Simulation summary

PBE+D3 run on barite-type CrBaO₄ finished: average volume per atom = 15.5 Å³/atom; vs experiment: volume = 15.38 Å³/atom (diffraction)
BEEF-vdW run on iron oxide FeO (space group Fm3̄m) finished: average volume per atom = 10.0 Å³/atom; vs experiment: volume = 10.12 Å³/atom (298 K, diffraction)
SCAN run on FeSi-type RuGe finished: calculated minimum direct band gap = 0.31 eV; vs experiment: band gap = 0.15 eV (B20 cubic, ceramic, electrical resistivity)
hybrid DFT (HSE06) run on K₃B₆O₁₀Br (space group R3m) finished: average volume per atom = 13.2 Å³/atom; vs experiment: volume = 13.08 Å³/atom (293 K, diffraction)
rev-vdW-DF2 run on lead fluoride PbF₂ (space group Fm3̄m) finished: a-axis length = 5.951 Å; vs experiment: a = 5.942 Å (CaF2 type, powder, 310 K, X-ray diffraction)
revPBE+D3 run on B2 AlFe finished: bulk modulus B = 195 GPa; vs experiment: bulk modulus = 152 GPa
optB88-vdW run on zabuyelite (Li2CO3) (space group C2/c) finished: average volume per atom = 9.7 Å³/atom; vs experiment: volume = 9.73 Å³/atom (diffraction)
vdW-DF-cx run on CsCl-type GaRh finished: average volume per atom = 13.6 Å³/atom; vs experiment: volume = 13.55 Å³/atom (diffraction)